According to MGGAC, tetragonal MgAg2SnTe4 [I-4] has a calculated smallest direct gap of 1.352 eV.

According to r2SCAN meta-GGA, rhombohedral TiTaC2 [R3m] has a formation energy of -0.70 eV per atom.

According to SevenNet-0 (machine-learned potential), tetragonal Ca2Rh [I4/mmm] (remark: doubtful: it relaxed to a cell whose proportions differ from the given one's by over 8%) has a volume of 25.7 Å³ per atom.

At the PET-MAD-S 1.6 (machine-learned potential) level, hexagonal MgSn5 [P-62m] (uniaxially strained by +0.75% along [0001]) shows a lowest optical phonon at the zone centre (negative if imaginary) of -31.88 cm⁻¹.

According to MACE-MPA-0 (machine-learned potential), monoclinic ordered Cd0.4Zn0.6O [Cm] has a volume of 14.0 Å³ per atom.

At the HSE06 hybrid DFT level, trigonal Ga6P2AsSb3 [P3m1] (uniaxially strained by +3.6% along [0001]) shows a calculated band gap of 0.00 eV.

At the r2SCAN meta-GGA level, monoclinic BaSnHgO2Cl2 [Cm] shows a bulk modulus of 33 GPa.

At the revTPSS level, trigonal La3As2S [P-3m1] shows a density of states within about 0.2 eV of the Fermi level of 0.317 states/eV per atom.

According to DFT-LDA, rhombohedral In4GaP2Sb3 [R3m] (+2% biaxial strain parallel to (0001)) has a volume of 29.7 Å³ per atom.

According to DFT (PBEsol), Ra2SrS3 [Immm] has a shear modulus (Hill average) of 25.35 GPa, a Young's modulus (Hill average) of 64.00 GPa, a Poisson's ratio (Hill average) of 0.262, a longitudinal speed of sound in a polycrystal of 3.784 km/s and a transverse speed of sound in a polycrystal of 2.148 km/s.

According to PET-OMAD-S (machine-learned potential), monoclinic Sc2AlN3 [C2/m] has a formation energy of -1.78 eV per atom.

At the HSE06 hybrid DFT level, AlAsO4 [I-4] (+1% biaxial strain in the (001) plane) shows a volume of 17.1 Å³ per atom. Experimentally, unstrained AlAsO4 (P3121) has a volume of 13.63 Å³/atom (293 K, diffraction).